First-principles data

Experiment gives Sc (P63/mmc) a highest zone-centre phonon of 230.5 cm⁻¹ (inelastic neutron scattering). At the GGA-PBE level, hcp scandium (remark: without LO-TO splitting) shows a highest optical phonon frequency at Γ of 227 cm^-1.
At the GGA-PBEsol level, ordered PbS0.5Se0.5 (#166) (remark: without LO-TO splitting) shows a highest optical phonon frequency at Γ of 189 cm^-1.